{"formula": "Pd2Ni2Pt4Zn", "sg": "Imm2", "xc": "r²SCAN", "density [g/cm³]": 15.40, "mean distance to the nearest neighbour [Å]": 2.632, "lattice constant a [Å]": 3.857, "lattice constant b [Å]": 8.144, "lattice constant c [Å]": 8.071, "mean distance from the Zn site to its 12 nearest neighbours [Å]": 2.683}
{"formula": "AlCoW2Nb4", "sg": "R-3m", "xc": "r²SCAN", "density [g/cm³]": 10.44, "mean distance to the nearest neighbour [Å]": 2.724, "lattice constant a [Å]": 4.529, "lattice constant c [Å]": 22.18, "mean distance from the Al site to its 8 nearest neighbours [Å]": 2.814}
{"formula": "AgF2H", "sg": "R-3m", "case": "under 4 GPa pressure", "xc": "PBEsol", "density [g/cm³]": 5.567, "mean distance to the nearest neighbour [Å]": 1.453, "shortest distance from F to its first shell of neighbours [Å]": 1.136, "longest distance from F to its first shell of neighbours [Å]": 1.136, "change in volume [%]": -20.74}
{"formula": "Zn2Pb3S2Te3", "sg": "Imm2", "xc": "r²SCAN", "density [g/cm³]": 5.865, "mean distance to the nearest neighbour [Å]": 2.719, "lattice constant a [Å]": 4.409, "lattice constant b [Å]": 4.415, "lattice constant c [Å]": 34.89, "mean distance from the Pb site to its 4 nearest neighbours [Å]": 3.026}
{"formula": "RuK2F6", "sg": "P-3m1", "xc": "PBEsol", "density [g/cm³]": 3.676, "mean distance to the nearest neighbour [Å]": 2.123, "lattice constant a [Å]": 5.740, "lattice constant c [Å]": 4.642, "mean distance from the K site to its 12 nearest neighbours [Å]": 2.883}
{"formula": "Al2Co7", "sg": "P-3m1", "case": "(11-20)-layered antiferromagnetic order", "xc": "PBEsol", "density [g/cm³]": 8.172, "mean distance to the nearest neighbour [Å]": 2.416}
{"formula": "Zr4Sr4O11", "sg": "Amm2", "xc": "r²SCAN", "density [g/cm³]": 5.292, "mean distance to the nearest neighbour [Å]": 2.191, "lattice constant a [Å]": 8.354, "lattice constant b [Å]": 8.164, "lattice constant c [Å]": 8.201, "mean distance from the Zr site to its first shell of neighbours [Å]": 2.092}
{"formula": "In2KRbP2O", "sg": "I4mm", "xc": "r²SCAN", "density [g/cm³]": 4.256, "mean distance to the nearest neighbour [Å]": 2.603, "lattice constant a [Å]": 4.484, "lattice constant c [Å]": 16.77, "mean distance from the In site to its 2 nearest neighbours [Å]": 2.242}
{"formula": "ordered In0.75Ga0.25As0.75P0.25", "sg": "Cm", "xc": "r²SCAN", "density [g/cm³]": 5.294, "mean distance to the nearest neighbour [Å]": 2.510, "lattice constant a [Å]": 13.91, "lattice constant b [Å]": 4.204, "lattice constant c [Å]": 7.297, "β of the conventional cell [°]": 99.94}
{"formula": "W2TiCr2N5", "sg": "P3m1", "case": "P3m1 chemical order, 5% hetero-pairs", "xc": "PBEsol", "density [g/cm³]": 10.69, "mean distance to the nearest neighbour [Å]": 2.089, "lattice constant a [Å]": 2.797, "lattice constant c [Å]": 27.02}
{"formula": "AlNiPdHf", "sg": "F-43m", "xc": "r²SCAN", "density [g/cm³]": 10.22, "mean distance to the nearest neighbour [Å]": 2.694, "lattice constant a [Å]": 6.222, "shortest distance from Pd to another atom [Å]": 2.694}
{"formula": "Fe3Pd2Co2", "sg": "I4mm", "xc": "PBEsol", "density [g/cm³]": 9.683, "mean distance to the nearest neighbour [Å]": 2.453, "lattice constant a [Å]": 2.749, "lattice constant c [Å]": 22.61, "mean distance from the Fe site to its 12 nearest neighbours [Å]": 2.574}
{"formula": "ZnFeMnMo", "sg": "F-43m", "xc": "PBEsol", "density [g/cm³]": 9.316, "mean distance to the nearest neighbour [Å]": 2.507, "lattice constant a [Å]": 5.789, "mean distance from the Zn site to its 8 nearest neighbours [Å]": 2.507}
{"formula": "CuFeSbAsSe6", "sg": "R3", "xc": "PBEsol", "density [g/cm³]": 6.142, "mean distance to the nearest neighbour [Å]": 2.399, "lattice constant a [Å]": 6.491, "lattice constant c [Å]": 17.56, "mean distance from the Se site to its 2 nearest neighbours [Å]": 2.403}
{"formula": "Al2Ga3N3As2", "sg": "Cm", "xc": "r²SCAN", "density [g/cm³]": 5.079, "mean distance to the nearest neighbour [Å]": 2.042, "lattice constant a [Å]": 18.05, "lattice constant b [Å]": 3.482, "lattice constant c [Å]": 4.906, "β of the conventional cell [°]": 105.1}
{"formula": "InLi2AsI6", "sg": "R-3", "xc": "PBEsol", "density [g/cm³]": 4.563, "mean distance to the nearest neighbour [Å]": 2.922, "lattice constant a [Å]": 7.225, "lattice constant c [Å]": 23.31, "mean distance from the In site to its 6 nearest neighbours [Å]": 3.329}
{"formula": "SnZnPb2Te4", "sg": "P2/m", "xc": "r²SCAN", "density [g/cm³]": 7.375, "mean distance to the nearest neighbour [Å]": 3.067, "lattice constant a [Å]": 7.665, "lattice constant b [Å]": 4.439, "lattice constant c [Å]": 7.768, "β of the conventional cell [°]": 109.2}
{"formula": "Nb2SB MAX phase", "xc": "PBEsol", "density [g/cm³]": 6.888, "mean distance to the nearest neighbour [Å]": 2.330, "lattice constant a [Å]": 3.329, "lattice constant c [Å]": 11.49, "mean distance from the B site to its 6 nearest neighbours [Å]": 2.251, "measured": "a = 3.335, c = 11.55 Å (293 K, powder XRD)"}
{"formula": "AlGaMgSe2TeS", "sg": "P1", "case": "P1 chemical order, 67% hetero-pairs", "xc": "HSE06", "density [g/cm³]": 3.928, "mean distance to the nearest neighbour [Å]": 2.394, "lattice constant a [Å]": 6.749, "lattice constant b [Å]": 8.316, "lattice constant c [Å]": 10.73}
{"formula": "LuOBr", "sg": "Pmmn", "xc": "r²SCAN+D3(BJ)", "density [g/cm³]": 6.656, "mean distance to the nearest neighbour [Å]": 2.372, "lattice constant a [Å]": 3.723, "lattice constant b [Å]": 4.084, "lattice constant c [Å]": 8.888, "mean distance from the Lu site to its 4 nearest neighbours [Å]": 2.212}
{"formula": "GaAlMg4O7", "sg": "P63/mmc", "xc": "r²SCAN", "density [g/cm³]": 3.573, "mean distance to the nearest neighbour [Å]": 1.941, "lattice constant a [Å]": 3.189, "lattice constant c [Å]": 32.29, "mean distance from the Mg site to its 4 nearest neighbours [Å]": 1.951}
{"formula": "Ac2SiI2", "sg": "P-3m1", "xc": "rev-vdW-DF2", "density [g/cm³]": 5.999, "mean distance to the nearest neighbour [Å]": 3.271, "lattice constant a [Å]": 4.624, "lattice constant c [Å]": 11.00, "mean distance from the I site to its 3 nearest neighbours [Å]": 3.412}
{"formula": "Al5Co2Sc", "sg": "I4/mmm", "xc": "PBEsol", "density [g/cm³]": 4.335, "mean distance to the nearest neighbour [Å]": 2.482, "lattice constant a [Å]": 3.954, "lattice constant c [Å]": 14.59, "mean distance from the Sc site to its 12 nearest neighbours [Å]": 2.897}
{"formula": "CuTa", "sg": "R-3m", "xc": "PBEsol", "density [g/cm³]": 13.44, "mean distance to the nearest neighbour [Å]": 2.764, "lattice constant a [Å]": 2.764, "lattice constant c [Å]": 13.71, "shortest distance from Cu to another atom [Å]": 2.764}
{"formula": "Pt2Sn2TaTe10", "sg": "C2/m", "xc": "r²SCAN+D3(BJ)", "density [g/cm³]": 8.188, "mean distance to the nearest neighbour [Å]": 2.790, "lattice constant a [Å]": 35.20, "lattice constant b [Å]": 4.034, "lattice constant c [Å]": 5.958, "β of the conventional cell [°]": 91.81}
{"formula": "Nb4W5Co", "sg": "P4/mmm", "xc": "r²SCAN", "density [g/cm³]": 13.81, "mean distance to the nearest neighbour [Å]": 2.747, "lattice constant a [Å]": 3.213, "lattice constant c [Å]": 15.72, "mean distance from the Co site to its 8 nearest neighbours [Å]": 2.664}
{"formula": "PBr2", "sg": "P-1", "xc": "r²SCAN+D3(BJ)", "density [g/cm³]": 3.407, "mean distance to the nearest neighbour [Å]": 2.241, "lattice constant a [Å]": 4.372, "lattice constant b [Å]": 6.749, "lattice constant c [Å]": 6.774, "mean distance from the Br site to its first shell of neighbours [Å]": 2.241}
{"formula": "TiAgCo2", "sg": "P4/mmm", "xc": "r²SCAN", "remark": "doubtful", "density [g/cm³]": 8.637, "mean distance to the nearest neighbour [Å]": 2.611, "lattice constant a [Å]": 3.879, "lattice constant c [Å]": 3.497, "mean distance from the Ag site to its 12 nearest neighbours [Å]": 2.655}
{"formula": "LaFeO3 (lanthanum ferrite)", "sg": "P4/mbm", "xc": "r²SCAN", "density [g/cm³]": 6.683, "mean distance to the nearest neighbour [Å]": 2.092, "lattice constant a [Å]": 5.513, "lattice constant c [Å]": 3.970, "mean distance from the Fe site to its 6 nearest neighbours [Å]": 1.991, "measured": "LaFeO3 (orthorhombic, Pnma): density = 6.63 g/cm³"}
{"formula": "NiCrHf2", "sg": "P4/mmm", "xc": "r²SCAN", "density [g/cm³]": 11.85, "mean distance to the nearest neighbour [Å]": 2.763, "lattice constant a [Å]": 3.165, "lattice constant c [Å]": 6.543, "mean distance from the Ni site to its 14 nearest neighbours [Å]": 2.945}
{"formula": "ordered CdHf0.5Zr0.5N2", "sg": "Imma", "case": "Imma chemical order, 46% hetero-pairs", "xc": "r²SCAN", "density [g/cm³]": 8.951, "mean distance to the nearest neighbour [Å]": 2.281, "lattice constant a [Å]": 6.592, "lattice constant b [Å]": 6.630, "lattice constant c [Å]": 9.348}
{"formula": "SnHfS4", "sg": "P-3m1", "xc": "r²SCAN+D3(BJ)", "density [g/cm³]": 5.187, "mean distance to the nearest neighbour [Å]": 2.555, "lattice constant a [Å]": 3.646, "lattice constant c [Å]": 47.33, "mean distance from the Sn site to its 6 nearest neighbours [Å]": 2.565}